First-principles data

[DFT (PBE)] ordered Hf0.75Zr0.25O2 (#38), +0.75% (001) biaxial strain: unit-cell parameter a = 3.625 Å, lattice constant b = 7.247 Å, lattice parameter c = 10.45 Å, mass density = 9.128 g/cm3, mean nearest-neighbour distance = 2.074 Å, minimum first-shell distance around O = 2.069 Å
[PBE+U] ε-Ag2V4O11 (C2/m): unit-cell parameter a = 15.54 Å, lattice constant b = 3.615 Å, lattice parameter c = 9.538 Å, β (conventional cell) = 126.8 °; vs observed: a = 15.48, b = 3.582, c = 9.537 Å (on the paper's own axes)
[DFT (PBEsol)] WMoC2 (Pmm2): unit-cell parameter a = 2.820 Å, lattice constant b = 2.898 Å, lattice parameter c = 5.017 Å, mass density = 12.30 g/cm3, mean nearest-neighbour distance = 2.185 Å
[rev-vdW-DF2] WMoSe4 (P-6m2), -2% biaxial strain in the (0001) plane: unit-cell parameter a = 3.236 Å, lattice parameter c = 13.18 Å, mass density = 8.273 g/cm3, mean nearest-neighbour distance = 2.531 Å, minimum first-shell distance around Mo = 2.527 Å, distance from Mo to its farthest first-shell neighbor = 2.527 Å
[DFT (PBE)] Rb2AgBiCl6 (P4/mmm): unit-cell parameter a = 5.420 Å, lattice parameter c = 11.40 Å, mass density = 3.473 g/cm3, mean nearest-neighbour distance = 2.847 Å
[DFT (PBE)] SmB5P (P4mm), +2.4% uniaxial strain along [001]: unit-cell parameter a = 4.222 Å, lattice parameter c = 4.644 Å, mass density = 4.722 g/cm3, mean nearest-neighbour distance = 1.868 Å, minimum first-shell distance around P = 1.880 Å, distance from P to its farthest first-shell neighbor = 2.046 Å
[PBE+U] CoRu2P2O10 (#14): unit-cell parameter a = 7.410 Å, lattice constant b = 7.538 Å, lattice parameter c = 7.220 Å, β (conventional cell) = 118.9 °
[DFT (PBE)] β-Si3N4 (P63/m): unit-cell parameter a = 7.665 Å, lattice parameter c = 2.927 Å, mass density = 3.128 g/cm3, mean nearest-neighbour distance = 1.745 Å, d_min(Si–any atom) = 1.743 Å; vs observed: a = 7.606 Å (β), density = 3.1 g/cm³ (β, ceramic, hot-pressed)
[DFT (PBE)] CdMgSSe (#156), +0.5% (11-20) biaxial strain: unit-cell parameter a = 4.225 Å, lattice parameter c = 13.76 Å, mass density = 3.888 g/cm3, mean nearest-neighbour distance = 2.566 Å, minimum first-shell distance around Cd = 2.569 Å, distance from Cd to its farthest first-shell neighbor = 2.639 Å
[DFT (PBEsol)] ordered Ga0.5Al0.5N (#156), +1% (0001) biaxial strain: unit-cell parameter a = 3.180 Å, lattice parameter c = 5.074 Å, mass density = 4.662 g/cm3, mean nearest-neighbour distance = 1.917 Å, minimum first-shell distance around Ga = 1.946 Å, distance from Ga to its farthest first-shell neighbor = 1.965 Å
[DFT (PBEsol)] La3Sn (#221): unit-cell parameter a = 4.944 Å, mass density = 7.356 g/cm3, mean nearest-neighbour distance = 3.496 Å; vs observed: a = 5.125 Å (diffraction)
[DFT (PBE)] Nb2AlC MAX phase, at 12 gigapascals: unit-cell parameter a = 3.054 Å, lattice parameter c = 13.68 Å, mass density = 6.758 g/cm3, mean nearest-neighbour distance = 2.318 Å, minimum first-shell distance around C = 2.158 Å, distance from C to its farthest first-shell neighbor = 2.158 Å; vs observed: Nb2AlC (MAX phase, P63/mmc) at ambient pressure: a = 3.1, c = 13.8 Å; Nb2AlC (P63/mmc) at ambient pressure: density = 6.5 g/cm³ (theoretical density from lattice parameters)
[DFT (PBEsol)] Cd2AsBr (P3m1): unit-cell parameter a = 4.443 Å, lattice parameter c = 7.133 Å, mass density = 5.170 g/cm3, mean nearest-neighbour distance = 2.629 Å, minimum first-shell distance around Cd = 2.538 Å, distance from Cd to its farthest first-shell neighbor = 2.572 Å
[DFT (PBEsol)] LiFeS2O8 (#12), +1.5% (100) biaxial strain: unit-cell parameter a = 7.909 Å, lattice constant b = 5.285 Å, lattice parameter c = 6.798 Å, mass density = 2.988 g/cm3, mean nearest-neighbour distance = 1.557 Å, minimum first-shell distance around S = 1.449 Å
[DFT (PBEsol)] BaPb2Sn3O9 (#123), under uniaxial strain of +4.5% in the [110] direction: unit-cell parameter a = 4.161 Å, lattice parameter c = 12.15 Å, mass density = 8.312 g/cm3, mean nearest-neighbour distance = 2.212 Å, minimum first-shell distance around O = 2.013 Å, distance from O to its farthest first-shell neighbor = 2.081 Å
[DFT (PBE)] VFe6Ge6 (P6/mmm): unit-cell parameter a = 5.012 Å, lattice parameter c = 8.013 Å
[DFT (PBE)] YNbPtZn (#6), -1% (001) biaxial strain: unit-cell parameter a = 3.377 Å, lattice constant b = 4.413 Å, lattice parameter c = 5.320 Å, mass density = 9.480 g/cm3, mean nearest-neighbour distance = 2.703 Å, minimum first-shell distance around Nb = 2.634 Å
[DFT (PBE)] TiTaSi2 (#71): unit-cell parameter a = 3.571 Å, lattice constant b = 4.553 Å, lattice parameter c = 7.520 Å, mass density = 7.740 g/cm3, mean nearest-neighbour distance = 2.580 Å, minimum first-shell distance around Si = 2.566 Å
[DFT (PBE)] monoclinic HfO2 (P21/c), -2% uniaxial strain along [010]: unit-cell parameter a = 5.202 Å, lattice constant b = 5.104 Å, lattice parameter c = 5.393 Å, mass density = 9.912 g/cm3, mean nearest-neighbour distance = 2.077 Å, minimum first-shell distance around O = 2.042 Å; vs observed: HfO2 (P21/c): a = 5.116, b = 5.172, c = 5.295 Å (on the paper's own axes); unstrained HfO2 (monoclinic, P21/c): density = 10.3 g/cm³ (powder)
[DFT (PBEsol)] ScInO2Se (P2/m), at 10 GPa: unit-cell parameter a = 4.063 Å, lattice constant b = 3.319 Å, lattice parameter c = 5.900 Å, mass density = 5.950 g/cm3, mean nearest-neighbour distance = 2.127 Å
[DFT (PBEsol)] ordered Sr0.5Ca0.5Mg2 (#186), -4.5% (0001) biaxial strain: unit-cell parameter a = 6.026 Å, lattice parameter c = 10.47 Å, mass density = 2.269 g/cm3, mean nearest-neighbour distance = 3.198 Å, minimum first-shell distance around Mg = 2.990 Å, distance from Mg to its farthest first-shell neighbor = 3.160 Å
[PBE+D3(BJ)] W2Mo2S5Se3 (Pm), +2.4% uniaxial strain along [100]: unit-cell parameter a = 5.666 Å, lattice constant b = 3.185 Å, lattice parameter c = 12.39 Å, mass density = 7.104 g/cm3, mean nearest-neighbour distance = 2.437 Å, minimum first-shell distance around Mo = 2.401 Å
[PBE+D3(BJ)] AgSbF2Br2 (#99), +1% (001) biaxial strain: unit-cell parameter a = 3.916 Å, lattice parameter c = 8.330 Å, mass density = 5.557 g/cm3, mean nearest-neighbour distance = 2.481 Å, minimum first-shell distance around Sb = 2.166 Å, distance from Sb to its farthest first-shell neighbor = 2.166 Å
[DFT (LDA)] BeCd3Hg3S7 (#160): unit-cell parameter a = 3.996 Å, lattice parameter c = 69.59 Å, mass density = 6.068 g/cm3, mean nearest-neighbour distance = 2.409 Å